DFT results

HSE predicts that MnZn2S3 [I-4m2, No. 119] has a theoretical band gap Eg of 3.62 eV.

GGA-PBE gives TiSiO4 [I41md, No. 109] a theoretical band gap Eg of 1.56 eV.

rev-vdW-DF2 predicts that SnHg3S4 [P4/mmm, No. 123] has a theoretical band gap Eg of 0.00 eV.

GGA-PBE gives MgSn2Zn5Te8 [P3m1, No. 156] a theoretical band gap Eg of 0.64 eV.

GGA-PBEsol gives AlSb [Cmcm, No. 63] (-1.5% axial strain in the [010] direction) a theoretical band gap Eg of 0.00 eV. Experimentally, unstrained AlSb (phase not stated) has a band gap of 1.6 eV (indirect, conduction minimum at X).

LDA gives CoAgAl2 [P4/mmm] (-3.6% biaxial strain in the (001) plane, other dimensions held) a theoretical band gap Eg of 0.00 eV.

PBE0 predicts that Ga4AlSbAs4 [I-4m2] has a theoretical band gap Eg of 1.83 eV.

LDA gives Sn4SSe3 [Pm, No. 6] a theoretical band gap Eg of 0.56 eV. Experimentally, Sn4SSe3 (alloy, Pnma) has a band gap of 0.99 eV (77 K).